First-principles data

crystal	symmetry	case	experiment	method	result
Cd3HgS3Te	P3m1	at 4 GPa	-	GGA-PBEsol	volume 25.3 Å³ per atom
Ti-Nb-Ni-Zn compound TiNbNi2Zn2	P-3m1	-	-	r²SCAN	formation energy -0.28 eV per atom
BaB6 (barium boride)	Pm-3m	-	-	optB88-vdW	computed band gap 0.00 eV
Rb2ScAlF4Cl4	I4/mmm	-	-	GGA-PBEsol	volume 20.8 Å³ per atom
beta-TaRu	-	at 1.5 GPa	TaRu (Pm-3m) at ambient pressure: volume 16.19 Å³/atom (diffraction)	PET-OMAD-S (machine-learned potential)	volume 15.4 Å³ per atom
InAl3AsSb3	Amm2	-	-	r²SCAN	electron effective mass 0.09 electron masses
Cd2Mg6S5Te3	P3m1	under biaxial strain of -1% in the (0001) plane	-	GGA-PBEsol	hole mass (harmonic mean over directions) 0.320 m_e; energy relative to the unstrained cell 1.470 meV/atom; mean in-plane stress, positive in tension -0.831 GPa
Nb-Au compound Nb3Au2	I4/mmm	under biaxial strain of -0.5% in the (001) plane	-	r²SCAN	density of states within about 0.2 eV of the Fermi level 0.654 states/eV per atom; energy relative to the unstrained cell 0.876 meV/atom; mean in-plane stress, positive in tension -1.437 GPa